crystal  symmetry  system  functional  remark  result  lab value
Hg$_{4}$Cd$_{3}$ZnMg$_{4}$  P$\bar{4}$3m, cubic  on the lattice of Mg4ZnCd3In4  DFT (r2SCAN)  -  frequency of the lowest Γ-point optical mode (negative values denote imaginary frequencies) 21.17 cm-1  -
Ca$_{3}$NP  P6$_{3}$/mmc, hexagonal  -  OFR2  -  V/N 20.7 Å^3/atom  Ca3NP (Pm-3m): volume 21.16 Å³/atom (diffraction)
Ga$_{2}$InAlN$_{2}$As$_{2}$  Pm, monoclinic  +4.5% biaxial strain in the (001) plane  DFT (PBEsol)  -  V/N 18.2 Å^3/atom  -
AlMoTi$_{4}$  P4/mmm, tetragonal  -  PET-MAD-S 1.6 (machine-learned potential)  doubtful: the cell is unstable against strain in DFT  Voigt–Reuss–Hill shear modulus 36.85 GPa; Young's modulus E in the Hill approximation 100.3 GPa; single-crystal elastic constant C11 161.6 GPa; single-crystal elastic constant C12 96.38 GPa; single-crystal elastic constant C13 102.8 GPa; single-crystal elastic constant C33 152.6 GPa  -
Au$_{4}$Se$_{4}$Br$_{3}$Cl  P1, triclinic  -  DFT (r2SCAN)  -  length of lattice vector a 6.094 Å; b lattice parameter 7.451 Å; c-axis lattice parameter 8.048 Å; ρ$_{calc}$ 6.631 g/cm^3; mean nearest-neighbour (NN) spacing 2.408 Å  -
Cd2HgS2Se  P1  -  r2SCAN+D3(BJ)  -  hole eff. mass (directional harmonic avg.) 0.820 m_0; Voigt–Reuss–Hill shear modulus 19.43 GPa; Young's modulus E in the Hill approximation 49.43 GPa; max. Γ phonon freq. (computed cell) 325.9 cm-1; VRH Poisson's ratio 0.272; polycrystalline longitudinal sound velocity 2.999 km/s  -
InZn$_{2}$Cu$_{3}$Hf$_{3}$Mg$_{3}$  Imm2, orthorhombic  -  hybrid DFT (HSE06)  -  N(E) within ~0.4 eV of E$_{F}$ 0.311 states/eV per atom; MgHfCuZn–MgHfCuIn mixing energy (F$\bar{4}$3m endmembers as reference) -1.999 meV per atom  -
ZnBeTeSe  Cc, monoclinic  -  DFT (PBEsol)  -  polycrystalline longitudinal sound velocity 4.538 km/s; isotropic aggregate V$_{S}$ 2.568 km/s; Debye temperature from elastic wave velocities 303.6 K  -
TaTi$_{2}$C$_{3}$  P$\bar{3}$m1, trigonal  -  hybrid DFT (HSE06)  -  frequency of the lowest Γ-point optical mode (negative values denote imaginary frequencies) 138.2 cm-1  -
AlZnNi  Imma, orthorhombic  -  PET-OMat-S (machine-learned potential)  -  V/N 15.1 Å^3/atom  -
Bi$_{2}$OSe$_{2}$  C2/m, monoclinic  -  HLE16  -  conduction-band effective mass 0.30 m_0  -
PdTa  P4/nmm, tetragonal  -  SCAN  -  N(E) within ~0.2 eV of E$_{F}$ 0.493 states/eV per atom; Fermi velocity averaged over the Fermi surface 4.984 10⁵ m/s  -